Formula & Symmetry & Theory & Result & experiment \\
\hline
ThPb & I41/amd & r²SCAN+SOC & cell volume per atom 30.7 A^3/atom & volume 29.15 Å³/atom (diffraction) \\
triclinic BiAgS & P1, #1 & PET-OMat-S (machine-learned potential) & ΔE$_{f}$ -0.04 eV per atom & - \\